- ZrY2CaAs4 (P2/m): HSE06 computed electronic band gap 0.00 eV
- Ge2WF8 (P-1): HSE06 computed electronic band gap 2.29 eV
- Y6MnGe2S14 (P3): HSE06 computed electronic band gap 2.70 eV
- SnRb2I5 (Cm): r²SCAN+rVV10 computed electronic band gap 0.00 eV
- Ag3AsSe3 (R3c): GW (G0W0 from r²SCAN) computed electronic band gap 1.64 eV
- TiMnPtAl (F-43m): HSE06 computed electronic band gap 1.11 eV
- BaAs2F12 (P-1): HSE06 computed electronic band gap 8.02 eV
- BaYb2Se4 (Pnma): HSE06 computed electronic band gap 1.21 eV
- C16H19NO3S (P1): HSE06 computed electronic band gap 3.45 eV
- MnNaCsS3 (Cmcm): r²SCAN+rVV10 computed electronic band gap 0.00 eV
- Tc2Y5O12 (C2/m): HSE06 computed electronic band gap 1.21 eV
- Pt4Ni5 (C2/m): HSE06 computed electronic band gap 0.00 eV
- Ruddlesden-Popper Zr2Ba3S7 (P42/mnm): r²SCAN+rVV10 computed electronic band gap 1.09 eV; vs expt.: band gap 1.28 eV (single crystal, 295 K, photoluminescence peak)
- BaCa2Y6O12 (P-6): HSE06 computed electronic band gap 4.59 eV
- RhAg2TlF8 (P2/m): HSE06 computed electronic band gap 1.69 eV
- PdMgKCl6 (C2): HSE06 computed electronic band gap 1.84 eV